DFT results

1. P63/mmc Tm(10-10) on F-43m ZnS(110), fit 2: r2SCAN+rVV10 shortest distance across 2.54 Å, interface dipole -0.946 eV
2. tantalum pentoxide (100) [C2/c] deposited on calcium stannate (0001) [R-3]: r2SCAN+rVV10 with HSE06 band edges valence offset (film less substrate) -0.704 eV, conduction offset (film less substrate) -0.821 eV
3. zinc oxide (11-20) [P6_3mc] deposited on titanium dioxide (101) [I4_1/amd], lattice match 2: r2SCAN+rVV10 with HSE06 band edges valence offset (film less substrate) 1.33 eV, conduction offset (film less substrate) 0.264 eV [lab value: the interface of TiO2 with ZnO: valence band offset 0.57 eV (ZnO's edge is the higher, TiO2 is anatase), conduction band offset 0.1 eV (ZnO's edge is the higher, nanostructure, ZnO nanosheets on rutile TiO2 nanowires, XPS and optical gaps)]
4. YNiAl (P-62m): r²SCAN bulk modulus 99 GPa
5. Ta4Ni2O (Fd-3m): r²SCAN bulk modulus 255 GPa
6. R-3m NaTlO2(10-14) on F-43m GaAs(110): r2SCAN+rVV10 with HSE06 band edges valence offset (film less substrate) -2.18 eV, conduction offset (film less substrate) -1.66 eV
7. potassium tetrachloropalladate(II) (001) [P4/mmm] deposited on alumina(01-12) [R-3c]: r2SCAN+rVV10 with HSE06 band edges valence offset (film less substrate) 0.284 eV, conduction offset (film less substrate) -4.86 eV
8. titanium ditelluride (0001) [P-3m1] deposited on sodium bismuthate (0001) [R-3]: r2SCAN+rVV10 (remark: this method failed a lab check: work of separation) work of separation 0.263 J/m²
9. diplatinum silicide (112) [I4/mmm] deposited on PdCoO2(01-12) [R-3m]: r2SCAN+rVV10 work of separation 1.90 J/m², shortest distance across 1.73 Å, contact potential 0.287 eV
10. wurtzite BN: HSE computed least direct gap 9.96 eV [lab value: BN (hexagonal (layered), P63/mmc): smallest direct gap 6.42 eV (film, 300 K, photocurrent excitation spectroscopy)]
11. tin(110) [I4_1/amd] deposited on LaAsTe(001) [Pnma]: r2SCAN+rVV10 shortest distance across 2.87 Å, interface dipole 0.794 eV
12. In0.6875Ga0.3125As0.5625P0.4375–In0.3125Al0.6875As heterointerface, pseudomorphic on InP(001): HSE06 + SOC electron barrier from the first layer into the second 0.696 eV, hole barrier from the first layer into the second 0.128 eV, computed first layer's gap 0.884 eV, computed second layer's gap 1.71 eV